First-principles data

BaCd2O3 (P-3m1) was studied in LAK, where its electron effective mass m* equals 0.27 mₑ.
NiGe3Se2Te2 (Cm) (on the lattice of SnGe3Se2Te2) was studied in PET-OMat-S (machine-learned potential), where its frequency of the lowest Γ-point optical mode (negative values denote imaginary frequencies) equals -25.20 cm⁻¹.
ordered TaW0.5Mo0.5P2 (P3m1) was studied in PBEsol+DMFT, where its max. long-lived d moment (PM state) equals 0.101 μ_B, its largest equal-time local magnetic moment of any d shell equals 1.730 μ_B and its QP mass enhancement equals 1.027.
Ag2ZnCl4 (I-42m) was studied in GFN1-xTB (tight binding), where its atomic volume equals 28.7 Å3/atom.
Within HSE06, SrPtAs2 (P2/m) is found to have a compression modulus of 63 GPa.
LuIrSi3 (I4mm) was studied in PBEsol, where its crystallographic density Dx equals 9.122 g cm⁻³, its mean NN distance equals 2.459 Å, its cell length a equals 4.111 Å, its c-axis lattice parameter equals 9.727 Å and its mean Lu-site bond distance (CN = 17) equals 3.176 Å.
L12 Ni3Sn was studied in WC, where its frequency of the lowest Γ-point optical mode (negative values denote imaginary frequencies) equals 174.9 cm⁻¹.
Within r²SCAN+rVV10, MgCd4O5 (I4/m) (remark: doubtful: it includes the strain energy of another functional's geometry) is found to have a heat of formation of -1.61 eV per atom.
Within r²SCAN, RhGeO4 (Cmmm) (+2% uniaxial strain along [010]) is found to have a frequency of the lowest Γ-point optical mode (negative values denote imaginary frequencies) of 142.6 cm⁻¹.
Lu2Sc2N2O3 (Cm) was studied in HSE06 (remark: doubtful: it includes the strain energy of another functional's geometry), where its E_mix (ref. Lu4N2O3 and Sc4N2O3, both C2/m) equals 17.17 meV atom⁻¹.
Sc2Sb (P4/nmm) was studied in PBEsol, where its resistivity ρ at 300 K equals 40.4 μΩ-cm.
Al3PSb2 (P3m1) (+1.6% strain along [0001], no Poisson relaxation) was studied in r²SCAN, where its strain energy equals 2.730 meV atom⁻¹ and its σ (uniaxial, tension positive) equals 2.053 GPa.
LiCu3 (Pm-3m) was studied in HSEsol (remark: without LO-TO splitting), where its maximum zone-center phonon frequency (no LO-TO splitting) equals 412 cm⁻¹.
Within PBEsol, Ca4ZnAl (P4/mmm) is found to have an atomic volume of 29.5 Å3/atom.
Within PET-OMAD-S (machine-learned potential), CaRuIrAs2 (I-4m2) is found to have an atomic volume of 18.0 Å3/atom.
ordered Sn0.5Ge0.25Si0.25O2 (C2/m) was studied in r²SCAN, where its hole effective mass (harmonic mean over directions) equals 1.391 mₑ, its shear modulus (VRH average) equals 128.2 GPa, its Young's modulus (Voigt–Reuss–Hill average) equals 327.1 GPa, its Poisson's ratio (Voigt–Reuss–Hill average) equals 0.276 and its polycrystalline longitudinal sound velocity equals 8.129 km/s.
scheelite-type ZrGeO4 (-1.5% (001) biaxial strain) was studied in PBEsol, where its atomic volume equals 10.2 Å3/atom. As measured, unstrained ZrGeO4 (I41/a) has a volume of 10.41 Å³/atom (diffraction).
Within HSE06, HfTiBS (R3m) is found to have a heat of formation of -1.18 eV per atom.
TaVIr6Al4 (I4/mmm) was studied in PBEsol, where its atomic volume equals 13.8 Å3/atom.
LuGaAl2O6 (R3m) was studied in PBEsol (remark: without LO-TO splitting), where its maximum zone-center phonon frequency (no LO-TO splitting) equals 714 cm⁻¹.
SiC (Pnnm) (at 3 GPa) was studied in r²SCAN, where its atomic volume equals 10.7 Å3/atom. In the lab, SiC (24-layer polytype, R3m) at ambient pressure shows a volume of 10.37 Å³/atom (diffraction).
Mg3ZnTe4 (Pmm2) was studied in HSE06, where its crystallographic density Dx equals 4.138 g cm⁻³, its mean NN distance equals 2.733 Å, its cell length a equals 4.502 Å, its b lattice parameter equals 9.037 Å, its c-axis lattice parameter equals 6.398 Å and its average bond length from Mg to its 4 closest atoms equals 2.792 Å.
ScBiSe (I4/mmm) was studied in PBEsol (remark: doubtful: the k-mesh, or the interpolation on it, may be too coarse), where its DOS within ~0.2 eV of EF equals 0.123 states/eV per atom.
Cd7S5Te2 (R3m) was studied in r²SCAN (remark: without LO-TO splitting), where its maximum zone-center phonon frequency (no LO-TO splitting) equals 290 cm⁻¹.